First-principles data

PBEsol predicts that BiScO3 (bismuth scandate) in R3m has a formation enthalpy of -2.38 eV/atom. LDA predicts that Sc2Ge2Te5 in P-3m1 has a bulk modulus K of 41 GPa. PET-MAD-S 1.6 (machine-learned potential) gives Sc4InN5 in R-3m a bulk modulus K of 197 GPa. LDA gives Fe3RhN in Pm-3m (+1.6% biaxial strain in the (111) plane) a mean atomic volume of 10.4 Å³/atom. PET-OMAD-S (machine-learned potential) predicts that Nb3Co3SnGeSi2 in Pm (+2% uniaxial strain along [100]) has a mean atomic volume of 15.3 Å³/atom. r2SCAN gives SnReSe4 in P2/m a mean density of states in a window of roughly ±0.2 eV centred on EF of 0.419 states/eV per atom, a spin polarization around the Fermi energy of 18.52 % and a largest single-site spin moment (m_max) of 1.476 Bohr magnetons. PET-OMAD-S (machine-learned potential) predicts that SnGeSi2O8 in Immm (at 9 GPa) has a mean atomic volume of 9.0 Å³/atom. PBE predicts that SnSi2O6 in C222 (on the lattice of GeSi2O6) (remark: without LO-TO splitting) has a highest phonon wavenumber at q = 0 (without LO–TO splitting) of 1240 cm^-1. HSE06 predicts that SnPtS4 in P2/m (on the lattice of TiPtS4) has a calculated Eg^dir of 2.350 eV. PBE gives Li2MnF6 (lithium hexafluoromanganate(IV)) in P42/mnm a bulk modulus K of 49 GPa. PBEsol predicts that Ge3Si3N8 in P-6 (+1% biaxial strain in the (0001) plane) has an electron effective mass of 0.36 m_0. r2SCAN gives tetragonal zirconia (remark: doubtful: two programs disagree under PBEsol; without LO-TO splitting) a highest phonon wavenumber at q = 0 (without LO–TO splitting) of 647 cm^-1. Experimentally, ZrO2 (P42/nmc) has a highest zone-centre phonon of 648 cm⁻¹ (tetragonal, powder, Raman spectroscopy).